Al5PAs4 (I-4) | DFT (LDA) | heat of formation -0.49 eV per atom
Ba2TiOF6 (Cc), -1.5% uniaxial strain along [010] | DFT-PBEsol (remark: doubtful) | electron effective mass m* 5.89 m_e
hexagonal Lu2O3, (0001) in-plane biaxial strain of +0.75% | DFT-PBE | calculated minimum vertical band gap 3.894 eV; vs expt.: unstrained Lu2O3 (cubic, Ia-3): band gap = 5.8 eV
PbTi2SiO8 (P3m1), under 4 GPa pressure | DFT-r2SCAN (remark: doubtful) | direction-averaged hole mass mh (harmonic mean) 1.376 m_e
TiWO5 (Amm2) | PW91 (remark: doubtful: it includes the strain energy of another functional's geometry) | heat of formation -2.63 eV per atom
TaReS2Se2 (R3m) | PBE+D3(BJ) | heat of formation -0.64 eV per atom
NbWTi2O8 (niobium tungsten titanium oxide) (Pm), (100) in-plane biaxial strain of +1.2% | DFT-PBEsol | calculated electronic band gap 0.00 eV
VNbC2 (vanadium niobium carbide) (P4/mmm), at the lattice parameters of TaNbC2 | DFT-PBE | bulk modulus B0 198 GPa
cubic perovskite SrTiO3, [110] axis strained uniaxially by -2.4% | GW (G0W0@LDA) | calculated minimum vertical band gap 3.619 eV; vs expt.: unstrained SrTiO3 (Pm-3m): smallest direct gap = 3.85 eV (spectroscopic ellipsometry at room temperature)
WMoS2Se2 (P-6m2), [1-100] axis strained uniaxially by +2% | PBE+D3(BJ) (remark: doubtful) | orientationally averaged electronic relative permittivity εr,∞ 13.13
Cu2ZnSiO4 (P-3m1) | MACE-MPA-0 (machine-learned potential) | average volume per atom 10.9 A^3/atom
cubic perovskite YAlO3 (Pm-3m) | DFT-PBEsol | bulk modulus B0 215 GPa; vs expt.: YAlO3 (Pnma): bulk modulus = 200.4 GPa
NdVO3 (neodymium vanadium oxide) (Pm-3m), at the lattice parameters of NdCrO3 | DFT-PBEsol | total magnetic moment per atom 0.71 μ_B/atom
GeBiSbS4 (I-4m2) | DFT-PBEsol | average volume per atom 23.0 A^3/atom
beta-ZnP2O6 | PET-OMAD-S+D3(BJ) (machine-learned potential) | average volume per atom 12.9 A^3/atom; vs expt.: volume = 13.17 Å³/atom (293 K, diffraction)
Al4As3Sb (Pmm2), (100) biaxial strain, ε∥ = -2.4%, ε⊥ = 0 | DFT-PBE (remark: without LO-TO splitting) | highest phonon wavenumber at q = 0 (without LO–TO splitting) 379 cm⁻¹